DFT results

We ran WC on Ta2MoN3 in P-6 (remark: doubtful: it includes the strain energy of another functional's geometry) and found that its ΔH_f is -0.97 eV per atom. When Hf2ZrNbTe8 in P-3m1 is calculated with DFT-PBE (remark: doubtful: it includes the strain energy of another functional's geometry), the ΔH_f is -0.70 eV per atom. We ran PBE+U on Na2Ti7V2O19 in C2/m and found that its ΔH_f is -3.14 eV per atom. When BaCaSn2O6 in P4/mmm is calculated with PBEsol+D3(BJ) (remark: doubtful: it includes the strain energy of another functional's geometry), the ΔH_f is -2.38 eV per atom. We ran DFT-PBEsol on AgAu4Pd in P-6m2 and found that its ΔH_f is 0.01 eV per atom. When PtGeSeTe in P4/mmm is calculated with DFT-PBEsol, the ΔH_f is -0.14 eV per atom. We ran DFT (LDA) on Hf3SnS8 in P2/m (remark: doubtful: it includes the strain energy of another functional's geometry) and found that its ΔH_f is -1.37 eV per atom. We ran DFT (r2SCAN) on Co2ZrSn2 in I4/mmm (remark: doubtful: it includes the strain energy of another functional's geometry) and found that its ΔH_f is 0.08 eV per atom. When InGa2AlSb4 in Pmm2 is calculated with DFT-PBEsol, the ΔH_f is -0.10 eV per atom. We ran PBE+D3 on MgSiO3 in Imm2 (Imm2 before geometry optimization) and found that its ΔH_f is -2.61 eV per atom. When MgSiO3 (enstatite, Pbca) is measured, the formation enthalpy is -1547.8 kJ/mol (298 K). When Cs2Zn3N2S in P6/mmm is calculated with MACE-MPA-0 (machine-learned potential), the ΔH_f is -0.10 eV per atom. We ran TPSS on VO2 in I4/mmm (spins ferromagnetic) (remark: doubtful: it includes the strain energy of another functional's geometry) and found that its ΔH_f is -2.29 eV per atom. In the lab, VO2 (P21/c) shows a formation enthalpy of -713.8 kJ/mol (298 K, Kubaschewski thermochemical tables). We ran DFT-PBE on PbSi4C5 in P3m1 and found that its ΔH_f is 0.28 eV per atom. We ran SevenNet-l3i5 (machine-learned potential) on InGaS2 in I222 and found that its ΔH_f is -0.45 eV per atom. When ScN in P-6m2 is calculated with SevenNet-l3i5 (machine-learned potential), the ΔH_f is -1.47 eV per atom. Experimentally, ScN (Fm-3m) has a formation enthalpy of -68 kcal/mol (298 K). We ran DFT-PBE on MnP-type NiSi in Pnma and found that its ΔH_f is -0.50 eV per atom. As measured, it has a formation enthalpy of -89.9 kJ/mol (298 K). When Pb3Be3S2Se4 in P4mm is calculated with DFT (r2SCAN), the ΔH_f is -0.37 eV per atom. When CrTaO4 in Cmcm is calculated with DFT-PBEsol (remark: doubtful: it includes the strain energy of another functional's geometry), the ΔH_f is -2.49 eV per atom. We ran PET-OMat-S (machine-learned potential) on Cd3ZnSSe3 in R3m and found that its ΔH_f is -0.64 eV per atom. We ran MACE-MPA-0 (machine-learned potential) on A-site-ordered spinel CuInCr4S8 and found that its ΔH_f is -0.66 eV per atom. We ran DFT-PBEsol on CuInSn2 in P-3m1 and found that its ΔH_f is -0.01 eV per atom. When GaAlPSb in Pmm2 is calculated with DFT-PBEsol, the ΔH_f is -0.23 eV per atom. When GeSiO4 in P6_3 is calculated with DFT-PBE (remark: doubtful: it includes the strain energy of another functional's geometry), the ΔH_f is -2.17 eV per atom. When WNbS2Se2 in P-6m2 is calculated with MACE-MPA-0 (machine-learned potential) (remark: doubtful: it includes the strain energy of another functional's geometry), the ΔH_f is -0.76 eV per atom. We ran DFT-PBEsol on Bi3Sb2Te5 in R-3m and found that its ΔH_f is -0.05 eV per atom. When CuMnV2Se7 in C2 is calculated with DFT-PBEsol, the ΔH_f is -0.29 eV per atom. When Dy3Cr6Zn2 in I-42m is calculated with DFT-PBE, the ΔH_f is 0.21 eV per atom. When BaLaFe2O6 in Fm-3m (spins ferromagnetic) is calculated with RPBE, the ΔH_f is -1.99 eV per atom. When Bi6TeSe5 in P3m1 is calculated with PBE+D3, the ΔH_f is -0.27 eV per atom. We ran DFT-PBEsol on cubic Sr2MgWO6 and found that its ΔH_f is -2.82 eV per atom. We ran rev-vdW-DF2 on ZnSnO2 in P4mm and found that its ΔH_f is -1.27 eV per atom. When HfTiSi2O8 in I-4m2 is calculated with DFT-PBEsol, the ΔH_f is -3.10 eV per atom.